Computed values

tetragonal ScGeS (P4/nmm) by HISS -> density of states within about 0.2 eV of the Fermi level 0.233 states/eV per atom
Al5AsSb4 (R3m), -0.8% biaxial strain in the (0001) plane by HSE03 -> calculated smallest direct gap 0.947 eV
rhombohedral LaCuZn₂ (R3m) by HSE06 (remark: doubtful: it includes the strain energy of another functional's geometry) -> formation energy -0.25 eV/atom
hexagonal LaZnSi (P6₃/mmc) by PBEsol -> density 5.920 g/cm³, mean distance to the nearest neighbour 2.685 Å, lattice constant a 4.174 Å, lattice constant c 8.639 Å, mean distance from the La site to its 12 nearest neighbours 3.236 Å
rhombohedral Sb₂GaP₃ (R3), lattice parameters set to In₂GaP₃ values by HSE06 -> calculated band gap 0.00 eV
BaSr2Y (P4/mmm) by HSE06 -> volume 50.7 Å³/atom
Y2InP (C2/m) by r2SCAN -> calculated band gap 0.00 eV
trigonal Ba₃Au₂Zn₂As₄ (P-3m1), -1.5% strain applied along the [1-100] axis by r2SCAN -> lattice constant a 4.435 Å, lattice constant c 16.71 Å, density 7.142 g/cm³, mean distance to the nearest neighbour 2.775 Å, shortest distance from As to its first shell of neighbours 2.548 Å, longest distance from As to its first shell of neighbours 2.673 Å
rhombohedral HgCd₄STe₄ (R3m), biaxially strained by -0.8% in the (0001) plane by PBEsol -> volume 31.9 Å³/atom
rhombohedral Ta₂CSe₂ (R-3m) by HSE06+D3(BJ) -> formation energy -0.94 eV/atom
orthorhombic SrMg₂Au (Cmcm) by PBEsol+U -> density of states within about 0.2 eV of the Fermi level 0.587 states/eV per atom
monoclinic Mg₄InGaAs₂N₈ (Pm), lattice parameters set to Mg₄InGaSb₂N₈ values by r2SCAN+D3(BJ)-ATM -> mean electronic relative permittivity 5.159, long-wavelength refractive index (mean over directions) 2.271
Heusler YPd₂Sn, under an applied pressure of 7.5 GPa by PBEsol (remark: without LO-TO splitting) -> highest zone-center phonon frequency 192 cm-1
orthorhombic Al₄PAs₂Sb (Pmm2) by PBEsol -> lowest optical phonon at the zone centre (negative if imaginary) 65.21 cm⁻¹
orthorhombic CaLa₂PtAl₃Ge₂ (Amm2) by MS-PBEl -> formation energy -0.82 eV/atom
monoclinic SnSi₄O₉ (C2) by r2SCAN -> lowest optical phonon at the zone centre (negative if imaginary) 70.42 cm⁻¹, mean electronic relative permittivity 3.309, long-wavelength refractive index (mean over directions) 1.819
orthorhombic TiVSn₂O₈ (Immm) by mBEEF (remark: doubtful: the cell and its end members may not have kept one structure) -> energy of mixing from VSnO4 and TiSnO4 in the Cmmm structure 5.358 meV/atom
orthorhombic NiAsSe (Pmn2₁) by HSE06 -> volume 16.9 Å³/atom; vs observed: NiAsSe (P213): volume = 16.66 Å³/atom (diffraction)
orthorhombic Nb₂RuCu (Cmmm) by PBEsol -> volume 15.0 Å³/atom
monoclinic Al₄NP₂As (Cm), lattice parameters set to Ga₄NP₂As values by MACE-MPA-0 (machine-learned potential) -> lowest optical phonon at the zone centre (negative if imaginary) 93.48 cm⁻¹
monoclinic CaMg₃Se₄ (Cm), -3.6% strain applied along the [010] axis by vdW-DF3-opt1 -> volume 27.7 Å³/atom
tetragonal MoNi₆In (P4/mmm) by PBEsol -> phonon-limited resistivity at 300 K 42.9 μΩ cm
cubic Zr₃Pd (Pm-3n) by PET-OMat-S (machine-learned potential) (remark: without LO-TO splitting) -> highest zone-center phonon frequency 218 cm-1
MnRh (Pm-3m) by SCAN+rVV10 -> volume 13.6 Å³/atom; vs observed: volume = 14.10 Å³/atom (diffraction)